Cs2ZrBr5Cl in Cm was studied in DFT (PBEsol), where its electron effective mass equals 1.74 m_e.
Within rMS-RPBEl, MoPt2Zn in P4/mmm is found to have a formation energy of -0.5 eV/atom.
Within r²SCAN+D3(BJ), ZnS in P6_3mc is found to have a volume of 19 Å³/atom. Experiment gives ZnS (P63mc) a volume of 19.78 Å³/atom (16-layer polytype, diffraction).
LaGd2Pb9 in P-3m1 was studied in PBEsol+U, where its magnetic moment equals 1.2 μB/atom.
Within GW (G₀W₀@r²SCAN), Sn4HfS4Se6 in P3m1 (constrained to the Sn4GeS4Se6 lattice) is found to have a calculated band gap of 1.4 eV.
BaNb2O6 in Pbam was studied in WC, where its calculated band gap equals 2.6 eV. Experiment gives BaNb2O6 (C2221) a band gap of 3.84 eV (powder, diffuse reflectance).
Ga2NAs in P-4m2 (shear strain of +1.5% between the [110] and [001] directions) was studied in SCAN0, where its calculated band gap equals 1.4 eV.
Sn5S2Se3 in I4/mmm was studied in DFT (PBEsol), where its volume equals 25 Å³/atom.
Within DFT (r2SCAN), Ta3N5 in Cmcm is found to have a longest distance from N to its first shell of neighbours of 2.261 Å.
BaMgAg2V2O8 in P-3 was studied in PET-OMAD-S (machine-learned potential) (remark: without LO-TO splitting), where its highest zone-center phonon equals 857 cm-1.
Mg2CdO3 in P-3m1 (6 GPa) was studied in DFT (r2SCAN), where its volume equals 10 Å³/atom.
Within DFT (PBEsol), TaNb2CN2 in Amm2 is found to have a volume of 11 Å³/atom.
Within hybrid DFT (HSE06), CoPtF6 in R-3 (+0.8% biaxial strain in the (10-10) plane) is found to have a lowest optical phonon at the zone centre (negative if imaginary) of 121.0 cm⁻¹.
Within optB88-vdW, RbCdYF6 in P312 is found to have a calculated smallest direct gap of 5.036 eV.
Within PBEsol+DMFT, Li2LaRhO4 in P2/m is found to have a largest lasting moment of a d shell in the paramagnet of 0.000 μB and a largest instantaneous moment of a d shell of 1.109 μB.
Within DFT (PBEsol), AlSc2Ga2N5 in R-3m is found to have an elastic constant C13 of 94.87 GPa, an elastic constant C33 of 486.6 GPa, an elastic constant C44 of 109.4 GPa, a Poisson's ratio (Hill average) of 0.254, a longitudinal speed of sound in a polycrystal of 8.584 km/s and a transverse speed of sound in a polycrystal of 4.931 km/s.
BaAg2TiF8 in P2/m (+1.5% equibiaxial strain in (100), other strain components zero) was studied in DFT (PBEsol), where its energy relative to the unstrained cell equals 2.351 meV/atom and its mean in-plane stress, positive in tension equals 1.631 GPa.
Cs2PdSe2 in Immm (constrained to the Cs2PdS2 lattice) was studied in hybrid DFT (HSE06), where its calculated band gap equals 1.9 eV.
CaIrNiSi2 in I-4m2 was studied in DFT (PBEsol), where its elastic constant C33 equals 212.7 GPa, its elastic constant C44 equals 85.45 GPa, its Poisson's ratio (Hill average) equals 0.279, its longitudinal speed of sound in a polycrystal equals 5.452 km/s, its transverse speed of sound in a polycrystal equals 3.018 km/s and its elastic Debye temperature equals 400.0 K.
Within hybrid DFT (HSE06), HfPdCu4 in F-43m is found to have a bulk modulus of 155 GPa.
Within DFT (PBEsol), Sr8RuIr3 in Pm-3m is found to have a calculated band gap of 0.0 eV.
Within PET-MAD-S 1.6 (machine-learned potential), Fr4AgBr3 in Cmmm (remark: doubtful: it relaxed to a cell whose proportions differ from the given one's by over 8%) is found to have a volume of 50 Å³/atom.
Within DFT (r2SCAN), BaPd2Al in Pmmn is found to have a density of 6.550 g/cm³, a mean distance to the nearest neighbour of 2.760 Å, a lattice constant a of 4.330 Å, a lattice constant b of 7.013 Å, a lattice constant c of 6.297 Å and a mean distance from the Ba site to its 14 nearest neighbours of 3.589 Å.
Cu2SnTe3 in Imm2 (1.5 GPa) was studied in DFT (r2SCAN), where its density of states within about 0.2 eV of the Fermi level equals 0.082 states/eV per atom.
CsInMo2O8 in P-3m1 was studied in DFT (r2SCAN) (remark: without LO-TO splitting), where its highest zone-center phonon equals 985 cm-1.
Within DFT (PBEsol), Al3GaAs2Sb2 in C2 is found to have a hole mass (harmonic mean over directions) of 0.183 m_e, a shear modulus (Hill average) of 34.23 GPa, a Young's modulus (Hill average) of 86.63 GPa, a highest zone-centre vibration of the computed cell of 350.5 cm⁻¹, an energy of mixing from Al2AsSb and Ga2AsSb in the I-42d structure of 2.960 meV/atom and a Poisson's ratio (Hill average) of 0.265.
TiGe in P2_13 was studied in DFT (PBEsol), where its density of states within about 0.2 eV of the Fermi level equals 0.966 states/eV per atom.
Within DFT (r2SCAN), ZrCdIn2 in P4/mmm is found to have a volume of 22 Å³/atom.
orthorhombic ZnGeN2 in Pna21 was studied in B3PW91, where its calculated smallest direct gap equals 3.562 eV. When it is measured, the band gap is 3.3 eV (orthorhombic).
chalcopyrite AgGaSe2 was studied in LAK, where its volume equals 26 Å³/atom. In experiments on AgGaSe2 (I-42d), the volume is 24.26 Å³/atom (diffraction).
Li2CsCl3 in Immm was studied in DFT (r2SCAN), where its lowest optical phonon at the zone centre (negative if imaginary) equals 50.85 cm⁻¹.
La2Co2NiPtAs4 in C222 was studied in DFT (PBEsol), where its bulk modulus equals 105 GPa.